Calculations on YCo$_{4}$Si (Cmmm, No. 65) with r2SCAN yield a magnetic moment per atom of 0.0 μB per atom. When YCo4Si (alloy, P6/mmm) is measured, the saturation moment per atom is 0.4491 μB (5 K, SQUID saturation magnetisation).
With DD-RSH-CAM, we obtain for CaP$_{2}$O$_{6}$ (C2/c, No. 15) a theoretical band gap energy E$_{g}$ from DD-RSH-CAM of 10.62 eV.
Calculations on LiCoAl2 (P4/mmm) with r2SCAN yield a D$_{calc}$ of 3.82 g cm⁻³, a crystal binding energy relative to isolated atoms of 3.70 eV atom⁻¹ and a DOS at the Fermi level of 0.27 per eV per atom.
With r2SCAN, we obtain for Pb$_{2}$HfO$_{4}$(110) (P4$_{2}$/mbc, No. 135) an IP of 5.1 eV.
Calculations on the (100) surface of Zr3Sb (P42/n) with r2SCAN yield a surface energy γ of 1.6 J m-2.
Calculations on CaHfN$_{2}$ (R-3m, No. 166) with HSE06 yield a theoretical bandgap of 1.5 eV.
Calculations on Na$_{3}$PO$_{3}$S (R3c, No. 161) with HSE06 yield a theoretical direct gap E$_{g}$^dir of 5.47 eV.
With the study of a defect (r²SCAN, against HSE06's band edges), we obtain for F on O's site in NaSr6O6F (R-3) a defect formation energy at mid-gap under the most favorable growth conditions of -0.76 eV.
With r2SCAN, we obtain for VRu$_{3}$Ir$_{2}$ (P-62m, No. 189) a mean formation energy of a set of vacancies of 2.86 eV.
With r2SCAN, we obtain for interstitial H in PdCu2Be3 (P-3m1) an E$_{b}$ of one added H atom of -0.92 eV, a relaxation volume Ω$_{rel}$ of an interstitial hydrogen atom of 3.6 Å³ and a change in total magnetic moment of the cell on adding one H atom of 0.00 μ_B.
With r2SCAN, we obtain for ReB (P-3m1, No. 164) a magnetic moment per atom of 0.0 μB per atom.
With r2SCAN, we obtain for Hf$_{17}$Ge$_{18}$ (P2$_{1}$, No. 4) a V/N of 19 Å3/atom.
With r²SCAN+rVV10, averaged at 300 K, we obtain for Ga3Al2O6(AsO4) (R-3) an avg. m$_{h}$* of 6.11 m_0.
Calculations on Ti$_{3}$WC$_{4}$ (P6$_{3}$/mmc, No. 194) with r2SCAN yield a shear modulus of elasticity of 218 GPa and a modulus of elasticity of 526 GPa.
Calculations on Ti$_{3}$N$_{2}$ (Immm, No. 71) with the RPA on formation and cohesion (on r²SCAN's orbitals) (remark: from hcp Ti) yield a compound formation energy from RPA total energies of -1.51 eV atom⁻¹.
With HSE06, we obtain for NaSr$_{2}$AsO$_{4}$ (Pmn2$_{1}$, No. 31) a magnetic moment per atom of 0.0 μB per atom.
Calculations on KNi$_{12}$Be$_{8}$CdAs$_{4}$ (Pmmm, No. 47) with r2SCAN yield a formation energy of -0.4 eV atom⁻¹.
Calculations on Mn$_{2}$Ti$_{2}$F$_{15}$(10-1) (P2$_{1}$, No. 4) with r²SCAN+U+rVV10 yield a surface energy γ of 0.2 J m-2.
Calculations on Ba$_{5}$Ge$_{3}$O(112) (P4/ncc, No. 130) with r2SCAN (remark: on (112), with the saddle 0.18 eV below the gas) yield a DFT-r2SCAN reaction barrier for NH$_{3}$ dissociation starting from the free molecule and clean surface of 0.00 eV.
With DD-r²SCANH with spin-orbit coupling, we obtain for InGeAsO6 (P42nm) a smallest vertical gap relative to the band gap E$_{g}$, both from DD-r2SCANH of 0.00 eV.
Calculations on dolomite-type SrSn(BO$_{3}$)$_{2}$ with r²SCAN+rVV10 yield a K$_{0}$ of 122 GPa.
With r2SCAN, we obtain for MgZnTe$_{2}$ (I-42d, No. 122) a magnetic moment per atom of 0.0 μB per atom.
With PBEsol, we obtain for Hf$_{3}$GaB$_{3}$Bi$_{2}$ (P321, No. 150) a D$_{calc}$ of 11.24 g cm⁻³, an energy above the convex hull of competing phases of 111 meV atom⁻¹ and a DOS at the Fermi level of 0.31 per eV per atom.
Calculations on TlInTeO$_{6}$ (P321, No. 150) with HSE06 yield a theoretical bandgap of 2.0 eV.
Calculations on LiGaO2 (P-3m1) with r²SCAN+rVV10 yield a V/N of 10 Å3/atom. Experimentally, LiGaO2 (Pna21) has a volume of 10.75 Å³/atom (diffraction).
Calculations on MgB$_{2}$C$_{2}$ (Pnnm, No. 58) with HSE06 yield a theoretical bandgap of 2.2 eV.
Calculations on Ti$_{2}$Ni$_{5}$Pd (P3m1, No. 156) with r2SCAN yield a K$_{0}$ of 210 GPa.
With r2SCAN, we obtain for Au$_{2}$Al$_{3}$Ge (R3m, No. 160) a D$_{calc}$ of 8.27 g cm⁻³, a crystal binding energy relative to isolated atoms of 3.90 eV atom⁻¹ and a DOS at the Fermi level of 0.213 per eV per atom.
Calculations on Sr$_{2}$Ca$_{2}$NiFeMo$_{2}$O$_{12}$ (P2$_{1}$/c, No. 14) with r2SCAN yield a shear modulus of elasticity of 73 GPa and a modulus of elasticity of 191 GPa.
With HSE06, we obtain for ThAgAsO (R-3m, No. 166) a theoretical direct gap E$_{g}$^dir of 1.50 eV and a theoretical energy gap including spin-orbit interaction of 1.26 eV.
With r2SCAN, we obtain for HgMo$_{7}$Si$_{14}$N$_{28}$ (P-6, No. 174) a magnetic moment per atom of 0.0 μB per atom.
With r2SCAN, we obtain for BiMgTaO$_{6}$ (P4$_{2}$nm, No. 102) (element: O) a surface oxygen vacancy formation energy of -1.21 eV.